Simulation summary

ThOTe (thorium oxide telluride) [P4/nmm] by HSE06+D3 -> a-axis lattice constant 4.083 Å, lattice parameter c 7.414 Å [experiment: a = 4.12, c = 7.56 Å (PbFCl type, X-ray diffraction)]
W₂BiSmO₉ [Pnma] by revTPSS -> a-axis lattice constant 32.652 Å, cell parameter along the b axis 5.678 Å, lattice parameter c 3.999 Å [experiment: a = 32.38, b = 5.664, c = 3.996 Å (293 K, diffraction, on the paper's own axes)]
Na6Si3OS8 [P21/c] by BEEF-vdW -> a-axis lattice constant 6.873 Å, cell parameter along the b axis 14.434 Å, lattice parameter c 17.622 Å, angle between the a and c axes 111.17 °
KB₆ (potassium hexaboride) [Pm3̄m] by BEEF-vdW -> a-axis lattice constant 4.228 Å [experiment: a = 4.232 Å]
chalcopyrite CuGaTe2 [I-42d] by DFT (PBEsol) -> a-axis lattice constant 5.987 Å, lattice parameter c 11.958 Å [experiment: a = 6.013, c = 11.92 Å (chalcopyrite)]
AlB2-type uranium diboride by DFT (PBEsol) -> a-axis lattice constant 3.054 Å, lattice parameter c 3.986 Å [experiment: a = 3.131, c = 3.987 Å (AlB2 type)]
YIG (yttrium iron garnet) by HSEsol -> a-axis lattice constant 12.258 Å [experiment: a = 12.376 Å]
PbCsI₂Br [Pnma] by revTPSS -> a-axis lattice constant 9.054 Å, cell parameter along the b axis 11.747 Å, lattice parameter c 8.717 Å
BaPdI₄O₁₂ [P1] by DFT (PBE) -> a-axis lattice constant 6.064 Å, cell parameter along the b axis 7.549 Å, lattice parameter c 8.211 Å, unit cell angle ∠(b, c) 105.16 °, angle between the a and c axes 95.36 °, γ 112.72 °
zero-dimensional perovskite tetracesium lead hexabromide [R3̄c] by r²SCANh -> a-axis lattice constant 13.827 Å, lattice parameter c 17.420 Å [experiment: a = 13.73, c = 17.32 Å (diffraction)]
NaAl₁₁O₁₇ (sodium β-alumina) [P6₃/mmc] by DFT-LDA -> a-axis lattice constant 5.559 Å, lattice parameter c 22.407 Å [experiment: a = 5.602, c = 22.626 Å (diaoyudaoite, single crystal)]
Sr2CaWO6 [P21/c] by DFT (PBEsol) -> a-axis lattice constant 5.723 Å, cell parameter along the b axis 5.861 Å, lattice parameter c 9.971 Å, angle between the a and c axes 125.18 ° [experiment: a = 5.77, b = 5.854 Å (powder X-ray diffraction, on the paper's own axes)]
Heusler InHfPd₂ by RPBE -> a-axis lattice constant 6.655 Å [experiment: a = 6.53 Å (L2_1 Heusler, polycrystal, powder XRD)]
delta′-Al₃Li [Pm3̄m] by r²SCAN+rVV10 -> a-axis lattice constant 3.996 Å [experiment: a = 4.01 Å (δ' (L1_2), precipitate in Al-Li alloys)]
RhGe (rhodium monogermanide) [Pnma] by r²SCANh -> a-axis lattice constant 5.656 Å, cell parameter along the b axis 3.265 Å, lattice parameter c 6.442 Å [experiment: a = 5.7, b = 3.25, c = 6.48 Å (diffraction, on the paper's own axes)]
epsilon-SnCu₃ [Cmcm] by revPBE+D3 -> a-axis lattice constant 5.401 Å, cell parameter along the b axis 46.971 Å, lattice parameter c 4.251 Å [experiment: a = 5.519, b = 47.768, c = 4.332 Å (293 K, diffraction, on the paper's own axes)]
pyrite-type manganese disulphide by vdW-DF-cx -> a-axis lattice constant 5.468 Å [experiment: a = 6.1 Å (cubic)]
CsCl-type rhodium aluminide by DFT (PBE) -> a-axis lattice constant 3.001 Å [experiment: a = 2.981 Å (B2)]
C15 LaRu2 [Fd-3m] by rVV10 -> a-axis lattice constant 7.791 Å [experiment: a = 7.704 Å (powder, 293 K, X-ray diffraction)]
Nb₃Br₈ (triniobium octabromide) [R3̄m] by r²SCAN+rVV10 -> a-axis lattice constant 7.087 Å, lattice parameter c 39.099 Å [experiment: a = 7.08, c = 38.975 Å (β)]
orthorhombic Ag₈SiS₆ by RPBE (remark: it relaxed far from the starting structure) -> a-axis lattice constant 15.417 Å, cell parameter along the b axis 7.794 Å, lattice parameter c 10.970 Å [experiment: a = 15.058, b = 7.436, c = 10.541 Å (298 K, powder XRD, on the paper's own axes)]
antifluorite dipotassium selenide by RPBE -> a-axis lattice constant 7.916 Å [experiment: a = 7.676 Å (antifluorite)]
orthorhombic germanium(IV) sulfide [Fdd2] by DFT (PBE) (remark: it relaxed far from the starting structure) -> a-axis lattice constant 11.055 Å, cell parameter along the b axis 23.033 Å, lattice parameter c 8.385 Å [experiment: a = 11.66, b = 22.34, c = 6.86 Å (diffraction, on the paper's own axes)]
SbTeI (antimony telluride iodide) [C2/m] by revPBE+D3 -> a-axis lattice constant 13.432 Å, cell parameter along the b axis 4.176 Å, lattice parameter c 9.021 Å, angle between the a and c axes 128.15 ° [experiment: a = 13.698, b = 4.229, c = 9.191 Å (monoclinic, single crystal, single-crystal XRD, on the paper's own axes)]
Dy₂S₃ (dysprosium sesquisulfide) [Pnma] by revTPSS -> a-axis lattice constant 7.258 Å, cell parameter along the b axis 3.871 Å, lattice parameter c 15.125 Å [experiment: a = 10.624, b = 3.866, c = 10.444 Å (X-ray diffraction, on the paper's own axes)]
CrOCl (chromium(III) oxide chloride) [Pmmn] by B3LYP (remark: it relaxed far from the starting structure) -> a-axis lattice constant 3.229 Å, cell parameter along the b axis 3.888 Å, lattice parameter c 11.710 Å [experiment: a = 3.179 Å (on the paper's own axes)]
joegoldsteinite (manganese thiochromite) by r²SCAN0 -> a-axis lattice constant 10.159 Å [experiment: a = 10.11 Å (diffraction)]
211 MAX phase AlTi₂C by r2SCAN meta-GGA -> a-axis lattice constant 3.055 Å, lattice parameter c 13.717 Å [experiment: a = 3.062, c = 13.668 Å (X-ray diffraction refinement)]
Bi₂MnTe₄ (manganese bismuth telluride) [R3̄m] by r2SCAN meta-GGA -> a-axis lattice constant 4.338 Å, lattice parameter c 42.774 Å [experiment: a = 4.331, c = 40.915 Å (powder X-ray diffraction refinement)]
In₄Te₃ (tetraindium tritelluride) [Pnnm] by optB86b-vdW -> a-axis lattice constant 12.862 Å, cell parameter along the b axis 15.652 Å, lattice parameter c 4.497 Å [experiment: a = 12.756, b = 15.63, c = 4.441 Å (diffraction, on the paper's own axes)]
InTi₂C MAX phase by B3LYP -> a-axis lattice constant 3.153 Å, lattice parameter c 14.224 Å [experiment: a = 3.13, c = 14.06 Å (MAX phase)]
InGdBa₂Te₅ [Cmc2₁] by DFT-LDA -> a-axis lattice constant 4.483 Å, cell parameter along the b axis 19.773 Å, lattice parameter c 13.758 Å [experiment: a = 4.501, b = 20.064, c = 14.078 Å (153 K, diffraction, on the paper's own axes)]